DFT results

| Crystal | Space group | Case | Functional | Remark | Result | experimental value |
|---|---|---|---|---|---|---|
| InScO3 | P63/mmc | - | PBEsol | - | atomic volume 12.8 A^3/atom | - |
| BiMgNa | P4/nmm, No. 129 | - | PBEsol+D3(BJ)-ATM | - | atomic volume 26.9 A^3/atom | - |
| wurtzite InN | - | +3% uniaxial strain along [0001] | PBE | without LO-TO splitting | ω<sub>max</sub>(Γ) 524 cm-1 | InN (F-43m): highest zone-centre phonon 457 cm⁻¹ (film, Raman scattering) |
| Y2GaPb2As | Amm2 | - | PBE | - | density of states N(E) averaged over approximately E<sub>F</sub> ± 0.2 eV 0.421 states/eV per atom | - |
| NiPdTe<sub>4</sub> | P2/m, No. 10 | - | MS2 | - | calculated E<sub>gap</sub> 0.00 eV | - |
| Mg4ZnO5 | I4/m | - | HSE06@PBE | - | calculated E<sub>g</sub>^dir 5.326 eV | - |
| Ru2CoNiPt4 | R-3m | - | PBE | - | density of states N(E) averaged over approximately E<sub>F</sub> ± 0.2 eV 1.416 states/eV per atom; DOS spin polarization near E<sub>F</sub> -21.35 %; largest on-site spin moment 1.781 μ_B | - |
| TaHfCSi | R3m, No. 160 | at 10 GPa | PBEsol | - | density of states N(E) averaged over approximately E<sub>F</sub> ± 0.2 eV 0.544 states/eV per atom; Fermi velocity averaged over the Fermi surface 4.649 10⁵ m/s | - |